Calculated properties

AuSn₂Bi₃ (space group Cc, #9)
functional: DFT (PBEsol)
volume: 36.6 Å³/atom

Na₂ThAs₂ (space group P-3m1, #164)
functional: DFT (r2SCAN)
remark: without LO-TO splitting
highest zone-center phonon frequency: 199 cm-1

Ag3Au3H4F2 (space group Cm)
functional: DFT (LDA)
volume: 12.7 Å³/atom

PtS₂ (space group P6₃mc, #186)
functional: r²SCAN+D3(BJ)
lowest optical phonon at the zone centre (negative if imaginary): 28.45 cm⁻¹
mean lattice thermal conductivity at 300 K: 97.54 W/(m K)
lattice thermal conductivity across the c axis at 300 K: 144.6 W/(m K)
mean lattice thermal conductivity at 300 K with a single isotope of each element: 102.5 W/(m K)
experiment: PtS2 (P-3m1): thermal conductivity 85.6 W/(m K) (film, 4 nm, in the basal plane, 295 K, optothermal Raman)

Cs₂Li₄PSb (space group Pmm2, #25)
functional: QSGW
calculated band gap: 1.98 eV

L21 MnFe₂Si
functional: DFT (LDA)
volume: 10.3 Å³/atom
experiment: volume 10.92 Å³/atom (diffraction)

chalcopyrite AgGaS2 (space group I-42d)
functional: rSCAN
calculated smallest direct gap: 1.474 eV
experiment: band gap 2.68 eV (chalcopyrite)

Cs₂PbCl₂At₂ (space group I4/mmm, #139), under an applied pressure of 3 GPa
functional: BEEF-vdW
calculated band gap: 2.38 eV

HfZrAu8 (space group P4/m)
functional: DFT (PBEsol)
bulk modulus: 173 GPa

Cs2K2ZnSb2 (space group R-3m)
functional: SOGGA
elastic Debye temperature: 126.7 K

Sn₃PbO₈ (space group Pm, #6)
functional: DFT (LDA)
remark: doubtful: it includes the strain energy of another functional's geometry
energy of mixing from PbO2 and SnO2 in the Pnma structure: 10.77 meV/atom

Na2YBiO4 (space group P2/m), at 5 GPa
functional: HSE12
volume: 13.6 Å³/atom